Simulation summary

spinel disodium tungstate was studied in DFT-PBEsol, where its formation energy equals -2.2 eV/atom. As measured, it has a formation enthalpy of -1544.7 kJ/mol (single crystal, 298.15 K, solution calorimetry).

Within revPBE+D3, tetragonal WSi2 (I4/mmm) is found to have a formation energy of -0.6 eV/atom. Experimentally, WSi2 (I4/mmm) has a formation enthalpy of -22 kcal/mol, or -0.318 eV/atom (C11 tetragonal).

Within BEEF-vdW, B1 lithium chloride is found to have a formation energy of -2.0 eV/atom. As measured, LiCl (Fm-3m) has a formation enthalpy of -408.6 kJ/mol (298 K).

half-Heusler HfPtSn was studied in DFT (r2SCAN), where its formation energy equals -1.1 eV/atom.

hexagonal rhenium diboride was studied in DFT-PBE, where its formation energy equals -0.4 eV/atom.

Cu2SnS3 (dicopper tin trisulfide) (Cc, monoclinic) was studied in DFT-PBE, where its formation energy equals -0.3 eV/atom. Experiment gives it a formation enthalpy of -263.8 kJ/mol (powder, measured enthalpy of 2CuS + SnS reaction).

Cs2ZnGe3S8 (P21/c, monoclinic) was studied in RPBE (remark: it relaxed far from the starting structure), where its formation energy equals -0.7 eV/atom.

alpha-CoI2 (P-3m1) was studied in r2SCAN+U+rVV10, where its formation energy equals -0.3 eV/atom. As measured, it has a formation enthalpy of -88.7 kJ/mol (298 K).